Calculated properties

compound	symmetry	functional	bulk modulus [GPa]	measured
Mg<sub>3</sub>Pd<sub>7</sub>As<sub>4</sub>	C2/m, No. 12	r2SCAN meta-GGA	115	-
Pb15SbSe16	Im-3m	r²SCAN+rVV10	55	-
ThAu<sub>2</sub>Al<sub>2</sub>	P4/nmm, No. 129	r2SCAN meta-GGA	126	-
Hf36ZrSi17C18	P-6m2	r2SCAN meta-GGA	166	-
La<sub>5</sub>Pb<sub>2</sub>Sn<sub>2</sub>	Cmce, No. 64	r²SCAN+rVV10	53	-
GeAs<sub>2</sub>Te<sub>4</sub>	R-3m, No. 166	r²SCAN+rVV10	40	-
β-WB	-	r2SCAN meta-GGA	361	WB (I41/amd): bulk modulus = 381 GPa (powder, radial X-ray diffraction in a diamond anvil cell to 36 GPa)
CsBa2Nb3O10	P4/mmm	r2SCAN meta-GGA	95	-